ZrW<sub>4</sub>Al (space group P4/nmm, no. 129) / r²SCAN / volume per atom 17.0 Å3/atom
Sc<sub>3</sub>Te<sub>4</sub> (space group R-3m, no. 166) / r2SCAN+rVV10 / volume per atom 28.5 Å3/atom
LaNb<sub>2</sub>O<sub>6</sub> (space group Pmma, no. 51) / r²SCAN / volume per atom 13.8 Å3/atom
CaHgSn<sub>2</sub>N<sub>2</sub> (space group P-3m1, no. 164) / r2SCAN+rVV10 / volume per atom 19.7 Å3/atom
MgGaBr<sub>3</sub> (space group Pnma, no. 62) / r²SCAN / volume per atom 28.8 Å3/atom
BiBeO(PO4) (space group P31) / r²SCAN / volume per atom 11.6 Å3/atom
Y<sub>4</sub>Ni<sub>11</sub>In<sub>20</sub> (space group C2/m, no. 12) / r²SCAN / volume per atom 18.8 Å3/atom; vs experimental value: volume = 18.91 Å³/atom (diffraction)
KSnAs (space group P6<sub>3</sub>mc, no. 186) / r²SCAN / volume per atom 31.6 Å3/atom; vs experimental value: volume = 31.13 Å³/atom (diffraction)
KBa7Bi3Se3 (space group R3) / r2SCANh / volume per atom 39.5 Å3/atom
Cs<sub>2</sub>K<sub>2</sub>Ge<sub>4</sub>Ta<sub>2</sub>O<sub>15</sub> (space group C2, no. 5) / r²SCAN / volume per atom 16.9 Å3/atom
Ca2Mg2ZrSi3O12 (space group I41/acd) / r²SCAN / volume per atom 10.6 Å3/atom
HfSiAs (space group I4/mmm, no. 139) / r²SCAN / volume per atom 17.7 Å3/atom